Calculated properties

r²SCAN gives Bi1 O8 Ta1 Y2 (I-4m2) a CBM effective mass of 0.84 m₀.
Hartree-Fock gives Ti substituting for Cu (Ti_Cu) in chalcostibite copper antimony disulfide (1 out of 8) a total spin moment per cell of 1 Bohr magnetons and a max. atomic spin moment ms of 0.982 Bohr magnetons.
PBEsol+DMFT gives Ga2 Mn1 Zn1 (P4/mmm) a maximum long-time d-shell magnetic moment in the paramagnetic phase of 2.564 Bohr magnetons and a largest instantaneous d-electron local moment of 2.939 Bohr magnetons.
r²SCAN predicts that Al1 Ca2 Zn3 (010) (Cm) (4.5 Å thick film) has a DOS within ~0.2 eV of EF of 0.619 states/eV per atom.
TASK predicts that Ag substituting for Cd (Ag_Cd) in Cd1 Ga1 Sb1 Se1 (R3m) (25% Ag-doped) has a calculated widest gap in the density of states around EF of 1.135 eV and a calculated electronic gap between occupied and empty levels of 0.000 eV.
GGA-PBEsol predicts that P substituting for S (P_S) (3-fold site) in Al5 S8 (F-43m) (1 out of 32) has a DOS within ~0.4 eV of EF of 0.233 states/eV per atom.
GGA-PBEsol gives K1 O4 Se1 (P-1) a Debye characteristic temperature from elastic data of 221.7 K.
HSE12 gives Au1 In4 Ni1 (101) (P4/mmm) (3.7 Å thick film) (remark: doubtful: it includes the strain energy of another functional's geometry) a surface energy of 0.7 J m⁻².
LDA predicts that wolframite-type ScNbO4 (P2/c) has a calculated widest gap in the density of states around EF of 3.553 eV and a calculated electronic gap between occupied and empty levels of 3.553 eV. Experimentally, ScNbO4 (P2/c) has an optical gap of 4.8 eV (from a fit with excitons, not a Tauc plot, at room temperature, by diffuse reflectance, on a powder).
HSE gives a neutral vacancy on the Pd sublattice (V_Pd) in La2 Pd1 Pt3 Sn2 (P3m1) (32 atoms/cell) a DOS within ~0.4 eV of EF of 0.499 states/eV per atom.
HSE gives F substituting for O in BaIn2O4 (I41/amd) (1 in 16) a calculated widest gap in the density of states around EF of 2.590 eV and a calculated electronic gap between occupied and empty levels of 0.000 eV. When undoped BaIn2O4 (monoclinic, P21/c) is measured, the band gap is 2.8 eV (powder, diffuse reflectance).
GGA-PBEsol gives B2 iron monoaluminide a DOS within ~0.4 eV of EF of 1.161 states/eV per atom, a spin polarization near EF of -57.82 % and a max. atomic spin moment ms of 0.706 Bohr magnetons. As measured, it has an ordered moment of 0 μB (for Fe).
LDA gives Ge1 Ru3 Si2 (110) (P4/mmm) (4.2 Å thick film) (remark: doubtful: it includes the strain energy of another functional's geometry) a surface energy of 2.1 J m⁻².
GGA-PBEsol predicts that Be1 S3 Te2 Zn4 (11-20) (R3m) (7.9 Å thick film) has a calculated Eg (direct) of 1.987 eV.
HSE predicts that Li4LaSb3O8 (I4mm) has an average volume per atom of 14 Å³/atom.
GGA-PBEsol predicts that a (001)-oriented film of Cu1 Pt2 (~11 Å thick) has a unit-cell parameter a of 2.725 Å, a mean distance to the closest neighbouring atom of 2.616 Å and a thickness d from the bottommost to the topmost atom of 9.128 Å.
HSEsol gives Mn substituting for Fe (Mn_Fe) in Fe2 Hf1 O9 Sr3 (P-3m1) (1 out of 6) a calculated widest gap in the density of states around EF of 0.757 eV and a total spin moment per cell of 23 Bohr magnetons.
r2SCAN+rVV10 predicts that Ba1 La1 Ni1 O6 Ru1 (100) (I-4) (8.3 Å thick film) has a net magnetization of 0.5 μB/atom.
MS0 predicts that La1 Nb1 O1 P1 (100) (P4/nmm) (6.0 Å thick film) has a calculated band gap of 0.0 eV.
HSE gives Pt substituting for Rh (Pt_Rh) (8-fold site) in Ga1 Rh4 Sc3 (R-3m) (1 out of 16) a ΔE_sub of 0.2 eV.
OFR2 predicts that O substituting for N (O_N) (site 5 of 5) in Hf1 N5 Nb1 Zr3 (Cm) (1 out of 15) has a DOS within ~0.4 eV of EF of 0.331 states/eV per atom.
GGA-PBEsol predicts that neutral Ti on the Au site (Ti_Au) (next to 8 Au, 2 Ti and 2 Zr) in Au6 Ti1 Zr1 (C2/m) (32 atoms/cell) has a DOS within ~0.4 eV of EF of 0.711 states/eV per atom.
r²SCAN predicts that Ag1 Cu8 Pt3 (C2/m) has a calculated band gap of 0.0 eV.
PET-OMat-S (machine-learned potential) predicts that As substituting for Te (As_Te) (site 1 of 3) in Mo1 S1 Te3 W1 (Cm) (1 out of 12) (remark: doubtful: it includes the strain energy of another functional's geometry) has a ΔE_sub of 0.6 eV.
r²SCAN predicts that Sr substituting for Sc (Sr_Sc) in Ir1 O6 Sc2 (P42/mnm) (1 out of 8) has a DOS within ~0.4 eV of EF of 0.600 states/eV per atom.
r²SCAN predicts that Pt1 Ru6 (R-3m) has an average volume per atom of 14 Å³/atom.
LDA predicts that the (100) surface of YCuOSe (P4/nmm) (9.6 Å film) has a conduction band minimum below the vacuum level of 3.2 eV.
r²SCAN gives a neutral vacancy on the Cu sublattice (V_Cu) (site 1 of 2) in Ag1 Bi1 Cu2 F8 (I-4) (24-atom cell, chemical potentials of the pure elements) (remark: doubtful) a ΔEf of 3.1 eV.
BEEF-vdW gives Ta substituting for V in 1T-VTe2 (P-3m1) (1 in 9) a DOS within ~0.4 eV of EF of 0.792 states/eV per atom, a spin polarization near EF of 52.93 % and a max. atomic spin moment ms of 1.410 Bohr magnetons.
r2SCAN+rVV10 predicts that Zn substituting for Al in Sc2VAlO6 (R3) (1 in 4) has a ΔE_sub of 3.8 eV.
SOGGA11 predicts that S substituting for Cl (S_Cl) (site 2 of 2) in Ca1 Cl6 Na2 Pb1 (R3) (1 out of 18) has a total spin moment per cell of 1 Bohr magnetons and a max. atomic spin moment ms of 0.490 Bohr magnetons.
r2SCAN+D3(BJ) predicts that a two-dimensional crystal of Cl1 Cu1 Se2 (P21/c) (1 monolayer) has a conduction band minimum below the vacuum level of 4.7 eV.